DFT results

crystal	space group	case	functional	remark	result	experiment
trigonal SnLi2N2	P-3m1	-	r²SCAN+rVV10	without LO-TO splitting	highest zone-center phonon frequency 596 cm-1	-
tetragonal MnBaSb2	I4/mmm	at 4 GPa	WC	-	largest spin moment on one atom 3.677 μB	MnBaSb2 (I4/mmm): ordered moment = 3.95 μB (for Mn, at 4 K, by neutron diffraction, on a single crystal)
TiTaAl6	C2/m	-	optB88-vdW	-	volume 16.0 Å³/atom	-
Mn3Co3Ni4	P4mm	-	MACE-MPA-0 (machine-learned potential)	-	shear modulus (Hill average) 87.32 GPa; Young's modulus (Hill average) 213.6 GPa; elastic constant C11 244.6 GPa; elastic constant C12 2.30 GPa; elastic constant C13 112.6 GPa; elastic constant C33 264.7 GPa	-
orthorhombic Al3PAs2	Imm2	+2% uniaxial strain along [010]	GGA-PBEsol	-	longest distance from Al to its first shell of neighbours 2.472 Å; mean transverse strain -0.530 %	-
tetragonal SnCO4	I-4	-	PBE0@PBE	-	calculated band gap 5.10 eV	-
trigonal PbSiC2	P3m1	P3m1 order with 12% unlike pairs	LDA	-	calculated band gap 0.48 eV	-
rhombohedral Ga5NP2As2	R3m	-	PET-OMAD-S (machine-learned potential)	-	volume 19.3 Å³/atom	-
rhombohedral ZrLiS2	R3m	-	r²SCAN	-	calculated band gap 0.00 eV	-
Zn2As2O7	C2/m	+2.4% biaxial strain in the (010) plane	GGA-PBE	-	volume 12.8 Å³/atom	unstrained Zn2As2O7 (C2/c): volume = 12.13 Å³/atom (240 K, diffraction)
orthorhombic NbHfB2	Pmn21	-	PET-OMAD-S (machine-learned potential)	-	shear modulus (Hill average) 156.1 GPa; Young's modulus (Hill average) 373.1 GPa	-
cubic CoPtSi	F-43m	-	r²SCAN	-	lowest optical phonon at the zone centre (negative if imaginary) 236.8 cm⁻¹	-
cubic CaVO3	Pm-3m	at 12 GPa	LDA	doubtful	net magnetic moment 0.05 μB/atom	-
HfTiSi2	Pmc21	-1% uniaxial strain along [010]	WC	-	calculated band gap 0.00 eV	-
tetragonal SnFe2PbO6	P4/mmm	-	r²SCAN	-	formation energy -1.26 eV/atom	-
ZrMo5N6	C2/m	-	PET-OMAD-S (machine-learned potential)	-	bulk modulus 322 GPa	-